Within AM05, zinc monoselenide (space group P6₃/mmc, #194) (remark: doubtful) is found to have a density of electronic states g(E) within roughly 0.2 eV on either side of the Fermi level of 0.054 states/eV per atom. Ca2ZnN2 (space group I4/mmm) (+2.4% biaxial strain in the (001) plane, other dimensions held) was studied in GLLB-SC, where its calculated direct gap E_g,dir equals 2.532 eV. As measured, unstrained Ca2ZnN2 (crystalline Ca2ZnN2, I4/mmm) has a smallest direct gap of 1.9 eV (powder). HfZrTi₂O₈ (space group P2, #3) was studied in PBEsol (remark: doubtful), where its hole effective mass (harmonic mean over directions) equals 2.877 mₑ. Tl₂ClI (space group Amm2, #38) (-4.5% uniaxial strain along [100]) was studied in LDA, where its volume per atom equals 31 Å^3/atom. Within PBE+U, Tl₂V₄O₉ (space group C2/m, #12) is found to have a maximum site-projected spin moment of 1.100 μB. Within r2SCAN+rVV10, GaInNAs (space group R3m, #160) (at 2 GPa) is found to have a density of electronic states g(E) within roughly 0.2 eV on either side of the Fermi level of 0.203 states/eV per atom. AgCu₅Sn₂ (space group Pm, #6) (+3% biaxial strain in the (100) plane) was studied in PBEsol, where its density of electronic states g(E) within roughly 0.4 eV on either side of the Fermi level equals 0.265 states/eV per atom, its E_strained − E_unstrained equals 11.01 meV per atom and its average in-plane stress (σ_xx + σ_yy)/2 (tensile > 0) equals 4.265 GPa. Sc₂GaAlSe₆ (space group Cm, #8) was studied in mBJ, where its m_e* equals 0.41 mₑ.